Simulation summary

- strontium manganese germanide SrMnGe [P4/nmm]: DFT (PBEsol) lowest optical-branch frequency at the BZ center (negative for an imaginary mode) 82.75 cm^-1
- SiC [P-6m2], at 3 GPa: r2SCAN+rVV10 mean atomic volume 12.9 Å3/atom [experiment: SiC (R3m) at ambient pressure: volume 10.36 Å³/atom (diffraction)]
- Ta5Pd2 [I4/mmm]: hybrid DFT (HSE06) bulk modulus 209 GPa
- Ti$_2$V$_2$Ir intermetallic [I4/mmm]: DFT (r2SCAN) electron-phonon resistivity at 300 K 38.7 μΩ·cm
- lanthanum scandium sulfide LaScS$_2$ [R3m], in the LaYS$_2$ lattice: hybrid DFT (HSE06) computed energy gap 0.00 eV
- silver copper thallium telluride AgCuTl$_2$Te$_4$ [I-4]: DFT (PBEsol) mean atomic volume 32.3 Å3/atom
- RbIrSe2 [R-3m]: hybrid DFT (HSE06) mean atomic volume 24.0 Å3/atom
- indium bismuth oxide InBiO$_4$ [P2/c], -1.5% biaxial strain parallel to (001): M11 computed energy gap 6.44 eV
- ordered Mg$_{0.5}$Hg$_{0.5}$Se [P-4m2], +2.4% biaxial strain parallel to (001): RS-DDH computed smallest direct gap 1.350 eV
- hexagonal diamond elemental tin [P6$_3$/mmc], -1.5% biaxial strain parallel to (0001): DFT (r2SCAN) lowest optical-branch frequency at the BZ center (negative for an imaginary mode) 29.01 cm^-1
- InGa2Zn [Pmmm]: DFT-LDA computed energy gap 0.00 eV
- ordered Ba$_{0.25}$Sr$_{0.75}$S [Cmmm]: hybrid DFT (HSE06) formation energy from the elements -2.29 eV/atom
- beryllium cadmium selenide BeCd$_3$Se$_4$ [I-42m]: N12 formation energy from the elements -0.54 eV/atom
- yttrium scandium aluminum nitride YScAl$_2$N$_4$ [P4mm]: DFT (r2SCAN) (remark: doubtful) conduction-band effective mass 0.28 mₑ
- LaHfNbO6 [P-31c], -0.5% biaxial strain in the (0001) plane: DFT (r2SCAN) (remark: without LO-TO splitting) highest Γ-point phonon frequency 723 cm^-1
- RbMgSbI6 [P312]: DFT (PBEsol) mean atomic volume 44.9 Å3/atom